Lu2CuPS2 (C2/m) by r2SCAN meta-GGA => D_calc 6.96 g/cm^3, formation energy with respect to competing phases -2 meV atom⁻¹, cohesive energy 5.36 eV atom⁻¹
h-YFO (P6_3/mmc, #194) by r2SCAN+rVV10 => net magnetic moment μ 0.00 Bohr magnetons per atom
Ba2BiScO6 (R-3, #148) by DFT (PBE) => D_calc 6.86 g/cm^3, cohesive energy 5.32 eV atom⁻¹
sodium hexafluoroniobate(V) (NaNbF6) (Fm-3m, #225) by DFT (PBE) => E_form -3.15 eV atom⁻¹
Li2AgAs (F-43m, #216) by DFT (PBE) => E_form -0.48 eV atom⁻¹
EuHO (P4/nmm) by r2SCAN+rVV10 => calculated energy gap 0.00 eV
scheelite-type gadolinium chromate(V), element: Li by r2SCAN+U => avg. E_bind of interstitial Li 2.47 eV atom⁻¹, average Li intercalation voltage 2.47 V, volume increase of the Li-filled structure relative to the unfilled host 19.0 %, energy above competing phases after full Li insertion 104 meV atom⁻¹
orthorhombic terbium cobaltate by r2SCAN+U => modulus of elasticity in shear 110 GPa, Young's modulus (Y) 282 GPa
ditellurium chloride (Te2Cl) (C2/m, #12) by diffusion Monte Carlo on cohesion (with LDA's fixed nodes, against r2SCAN+rVV10) => change in cohesive energy on going from DFT to diffusion QMC -0.22 eV atom⁻¹
KCdInAs2 (I-4m2, #119) by HSEsol => E_form -0.38 eV atom⁻¹
Hf5Sn2S12 (P-3m1, #164), nonmagnetic calculation by DFT (PBE) => D_calc 4.73 g/cm^3, cohesive energy 5.27 eV atom⁻¹
Cs3Fe2Cl9 (P-3m1, #164) by r2SCAN+U => average volume per atom 28.7 Å^3/atom [experiment: Cs3Fe2Cl9 (P63/mmc): volume 28.79 Å³/atom (diffraction)]